First-principles data

compound & space group & case & theory & remark & volume [Å³/atom] & measured \\
\hline
Ba$_{2}$NaO$_{6}$At & Fm$\bar{3}$m, cubic & -2.4% [001] uniaxial strain & GGA-PBEsol & - & 15 & - \\
ZnLuGe & P6$_{3}$/mmc, hexagonal & - & rev-vdW-DF2 & - & 19 & - \\
Sc$_{4}$AsSe$_{3}$ & I4/mmm, tetragonal & - & GGA-PBEsol & - & 20 & - \\
rhenium hexafluoride (ReF$_{6}$) & R$\bar{3}$, rhombohedral & - & vdW-DF2 & - & 13 & - \\
MgCdHgS3 & C222 & - & r²SCAN & - & 25 & - \\
purple gold (AuAl$_{2}$) & - & (111) in-plane biaxial strain of +2% & r²SCAN & - & 18 & unstrained AuAl2 (Fm-3m): volume 18.00 Å³/atom (diffraction) \\
Pb$_{2}$FeC$_{6}$P$_{6}$ & P$\bar{3}$, trigonal & - & r2SCAN+rVV10 & - & 22 & - \\
Ag$_{6}$Au$_{2}$As & Immm, orthorhombic & - & BEEF-vdW & - & 19 & - \\
B2 PdAl & Pm-3m & -0.8% biaxial strain in the (001) plane & LDA & doubtful: the k-mesh, or the interpolation on it, may be too coarse & 14 & - \\
HgCdSTe & P3m1, trigonal & (11$\bar{2}$0) in-plane biaxial strain of +1.5% & Stillinger-Weber (force field) & - & 29 & - \\
Al$_{4}$Pd$_{5}$Lu & P4/mmm, tetragonal & - & HSE03 & - & 15 & - \\
HgCd$_{2}$S$_{2}$Te & Cm, monoclinic & pressure: 1 GPa & HSE06 & - & 28 & - \\
SnVMoS6 & P3m1 & at 2 GPa & rev-vdW-DF2 & - & 18 & - \\
In$_{3}$Y$_{6}$O$_{2}$ & I4/mmm, tetragonal & (001) in-plane biaxial strain of +0.8% & r²SCAN & - & 25 & - \\
pyrochlore Mn$_{2}$Gd$_{2}$O$_{7}$ & - & - & PBE+U & - & 12 & - \\
WTiO$_{5}$ & Amm2, orthorhombic & - & r²SCAN & - & 13 & - \\
Ru$_{4}$YSi$_{6}$ & I$\bar{4}$2m, tetragonal & - & GGA-PBEsol & - & 16 & - \\
SrLaPt2P2 & P-3m1 & -1% biaxial strain in the (0001) plane & r²SCAN & - & 21 & - \\
TiSi$_{2}$O$_{6}$ & C2, monoclinic & +2.4% [010] uniaxial strain & GGA-PBEsol & - & 15 & - \\
Pb5Bi2OSe & P4/mmm & - & AM05 & - & 30 & - \\
PdGa2Br4Cl2 & I4/mmm & - & GGA-PBEsol & - & 25 & - \\
Cu3Ni3Sn2 & Pm & - & PET-MAD-S 1.6 (machine-learned potential) & - & 13 & - \\
hexagonal tungsten carbide & - & (11$\bar{2}$0) in-plane biaxial strain of +0.75% & HSEsol & - & 10 & unstrained WC (P-6m2): volume 10.38 Å³/atom (300 K, diffraction) \\
Co4AgFe & Pmm2 & - & MACE-MPA-0 (machine-learned potential) & - & 12 & - \\
titanium monoxide (TiO) & P$\bar{6}$2m, hexagonal & - & PET-OMat-S (machine-learned potential) & - & 10 & TiO (Fm-3m): volume 9.89 Å³/atom (diffraction) \\
33R-SiC & R3m & at 8 GPa & MEAM (force field) & - & 10 & SiC (P3m1) at ambient pressure: volume 10.35 Å³/atom (diffraction) \\
Hf3Co4Al & R-3m & - & GGA-PBEsol & - & 14 & - \\
SnHf$_{2}$S$_{5}$Se & P3m1, trigonal & - & PET-OMat-S+D3(BJ) (machine-learned potential) & - & 22 & - \\
CaCoAs2 & P4/nmm & at 6 GPa & PET-OMat-S (machine-learned potential) & - & 18 & - \\
Cr7Ge & Pm-3 & - & MACE-MPA-0 (machine-learned potential) & - & 12 & - \\
Sc$_{2}$MgGe$_{2}$ & P4/mbm, tetragonal & - & optPBE-vdW & - & 20 & - \\
GaPu & I4/mmm, tetragonal & +0.75% [110] uniaxial strain & LDA & doubtful: it relaxed to a cell whose proportions differ from the given one's by over 8% & 19 & - \\